At the rev-vdW-DF2 level, W substituting for Ta in HfZrTa2Ge2 [I4mm] (1 in 10) shows a density of states within about 0.4 eV of the Fermi level of 0.425 states/eV per atom. At the HISS level, the (100) facet of ordered Hf0.5Zr0.5Zn2 [Immm] (t_film = 4.3 Å) shows a density of states within about 0.2 eV of the Fermi level of 0.967 states/eV per atom. At the HSE06 level, Sb_Sc[0] (14-fold site) in Sc5Sn2Sb [I4/mcm] (calculated in a cell of 32 atoms) (remark: doubtful: the average over energy may be far from the value at the Fermi level itself, and can even change the other way) shows a density of states within about 0.4 eV of the Fermi level of 0.712 states/eV per atom. At the r2SCAN level, a neutral La vacancy (next to 4 Cl and 2 In) in La4InCl5 [C2/m] (30-atom cell) shows a mean outward shift of the defect site's first shell of neighbours of 0.062 Å and a largest shift of a host atom of 0.550 Å. According to PBEsol, the (11-20) facet of HgZn4STe4 [R3m] (t_film = 8.5 Å) has an ionization energy of 5.25 eV. According to PBEsol, the (110) facet of yttrium tantalate [I41md] (t_film = 7.3 Å) has an ionization energy of 7.12 eV. According to PET-OMat-S (machine-learned potential), La2YSn [P4/mmm] has an elastic constant C44 of 33.24 GPa and a Poisson's ratio (Hill average) of 0.271. At the SevenNet-0 (machine-learned potential) level, Ga2Al2Sb3P [Pm] shows an energy of formation of -0.21 eV/atom. At the PET-OMat-S (machine-learned potential) level, ZnCu4NiSe8 [R3m] shows an energy of formation of -0.11 eV/atom. At the MS-B86bl level, V_Al[0] (site 1 of 6) in TiNbW2Al12 [Pmmm] (32-atom supercell, referenced to the pure elements) (remark: doubtful: it includes the strain energy of another functional's geometry) shows a defect formation energy of 1.02 eV. According to r²SCAN+D3(BJ), an isolated sheet of Bi5SbSe3Te6 [Cm] (2-layer slab) (remark: doubtful) has an electron affinity of 4.77 eV. At the PBEsol level, NiCuAl3 [R3m] (remark: without LO-TO splitting) shows a top optical phonon of 352 cm-1. At the CAM-B3LYP level, MgMoN2 [P63/mmc] shows a theoretical widest gap near the Fermi level of 3.933 eV and a theoretical gap between filled and empty levels of 3.933 eV. According to r2SCAN, the (110) facet of CuAl4 [I4/mmm] (t_film = 6.0 Å) has a mean distance to the nearest neighbour of 2.651 Å, a distance between the film's outermost nuclei of 4.138 Å and a shortest distance between two atoms of 2.495 Å. According to HSE06, As_P (8-fold site) in K2P3 [Fmmm] (x_As = 16.7%) has a lattice constant a of 8.677 Å, a lattice constant b of 9.487 Å, a lattice constant c of 14.52 Å, a mean distance from the doped site to its 2 nearest neighbours of 2.280 Å and a change in volume per atom of 2.153 %. According to r2SCAN, Hf_Ga in α-silver gallium oxide (site fraction 1/7) has a theoretical widest gap near the Fermi level of 1.103 eV and a theoretical gap between filled and empty levels of 0.000 eV. Experimentally, undoped AgGaO2 (3-layer polytype, R-3m) has a band gap of 2.5 eV (powder, diffuse reflectance). According to PBEsol+U, As substituting for Ti in Sn2TiO4 [P42/mbc] (1 in 4) (remark: doubtful: the k-mesh, or the interpolation on it, may be too coarse) has a net spin moment of the cell of 0.500 μB and a largest spin moment on one atom of 0.394 μB. At the PBEsol level, a (010) film of MgCdS2 (about 13 Å thick) shows an ionization energy of 5.31 eV. According to r²SCAN+D3(BJ), an isolated sheet of nickel dioxide [P63mc] (3-layer slab) has an ionization energy of 8.50 eV. At the r²SCAN+D3(BJ) level, Be_Zn in LN-type zinc metastannate (site fraction 1/8) shows a theoretical widest gap near the Fermi level of 2.138 eV and a theoretical gap between filled and empty levels of 2.138 eV. Experimentally, undoped ZnSnO3 (R3c) has a band gap of 3.4 eV. At the r²SCAN+D3(BJ) level, As_S (site 1 of 3) in HfSn2S6 [P-3m1] (site fraction 1/24) (remark: doubtful: the moment doesn't fit the electron count, so bands are partly filled on this k-mesh) shows a theoretical widest gap near the Fermi level of 0.714 eV and a theoretical gap between filled and empty levels of 0.000 eV. According to r2SCAN, TiVCrMn [P4mm] has a lattice constant a of 2.916 Å, a lattice constant c of 5.925 Å, a density of 6.781 g/cm³ and a mean distance to the nearest neighbour of 2.510 Å. According to PBEsol, the (111) facet of MoZn3 [Pm-3m] (t_film = 4.4 Å) has a surface energy of 1.85 J/m2. According to EAM (force field), CoNi2Cu [P4/mmm] has a volume of 11.2 Å³/atom. According to PBEsol+SOC, the (001) facet of gadolinium sesquisulfide [Pnma] (t_film = 7.5 Å) has a surface energy of 0.88 J/m2. At the OFR2 level, Sr2IrGe [Amm2] shows a density of states within about 0.4 eV of the Fermi level of 0.587 states/eV per atom. At the r2SCAN level, InGa5Al2As8 [C2] shows an energy of formation of -0.48 eV/atom. According to r²SCAN+D3(BJ), Hf2Ti2Se7Te [Pm] has a lattice constant a of 6.241 Å, a lattice constant b of 3.667 Å, a lattice constant c of 12.76 Å, a density of 6.444 g/cm³, a mean distance to the nearest neighbour of 2.599 Å and a β of the conventional cell of 90.00 °. According to PBEsol, Ni_Pd (next to 4 Ag and 8 Pd) in Pd6AuAg [P4/mmm] (site fraction 1/24) has a substitution energy of 0.41 eV. According to r²SCAN+D3(BJ)-ATM, Cu_i[0] in ordered Rb0.5K2.5As [P3m1] (24-atom supercell, referenced to the pure elements) has a defect formation energy of 1.72 eV. According to r2SCAN, the (10-10) facet of Sc4RhPd2Ag [R-3m] (t_film = 6.7 Å) has a surface energy of 1.47 J/m2. According to PBEsol, Ti4MnSe8 [R-3m] has a largest spin moment on one atom of 4.016 μB.